Crystal  Symmetry  Case  Method  Formation energy [eV per atom]  lab value
AgAlP₂S₆  Fdd2  -  r2SCAN+rVV10  -0.53  -
Ca₂Ge₇O₁₆  P4̄b2  -  HSE06  -2.00  -
Ca₂MnAlO₅  Ima2  -  r2SCAN  -3.00  -
Ti4V3  P21/m  -  r2SCAN  0.00  -
PdRhO₂ delafossite  -  -  r2SCAN  -0.74  -
NiV₂Te₂O₁₀  P1̄  -  r2SCAN+U  -1.74  -
Sc₃Ga₅  Pnma  -  r2SCAN+rVV10  -0.67  -
FeTa2S6  P-31m  -  r2SCAN  -0.94  -
In2GeSe  I-42d  -  r2SCAN+rVV10  -0.31  -
Dy₃Cu₆Sn₅  Immm  -  r2SCAN+rVV10  -0.46  -
Y₂PtSn  P2₁/m  -  r2SCAN  -1.12  -
Tl₂Cu₂SnS₄  Ibam  -  PBEsol  -0.31  -
Ag₂Au₂Zn  C2/c  -  r2SCAN  -0.10  -
Ca2Zn(PO4)2  P-1  -  r2SCAN  -2.77  -
Pd8Bi2Sb  C2/m  -  r2SCAN  -0.29  -
La16MoPd15Sb32  I-42m  -  r2SCAN+rVV10  -0.97  -
Ba₈LaRh₇F₄₀  P1̄  -  r2SCAN  -2.99  -
NaVF₆  C2/m  -  r2SCAN  -3.03  -
LiPbI3  R-3  -  r2SCAN  -0.98  -
CaY₂Te₃  P3̄m1  -  r2SCAN+rVV10  -1.68  -
LaO(O₂)  Cmcm  -  r2SCAN+rVV10  -2.37  -
Sc₃AlSi₂  Immm  -  r2SCAN+rVV10  -0.74  -
LiVP₄O₁₂·6H₂O  P1̄  -  r2SCAN+rVV10  -1.74  -
Mn₂Al  I4/mmm  -  r2SCAN+rVV10  -0.20  -
KTaO3  Pm-3m  -  HSEsol  -2.82  formation enthalpy -1408 kJ/mol, or -2.919 eV/atom (perovskite, powder, calorimetry)
Th₃Ni₃As₄  I4̄3d  -  r2SCAN  -1.17  -
CaLa17Sc6O36  P1  -  r2SCAN  -3.65  -
Hf2Pd  I4/mmm  -  r2SCAN  -0.52  -
Zr₈O₂N₃  C2/m  -  HSE06  -1.73  -
hcp Mn  -  no spin  r2SCAN  0.54  Mn (β, P4332): formation enthalpy 2 kJ/mol (298 K)
Ca₃Ga₃N₅  P1̄  -  LDA  -0.96  -
LiRh₂Al  Fm3̄m  -  r2SCAN  -0.69  -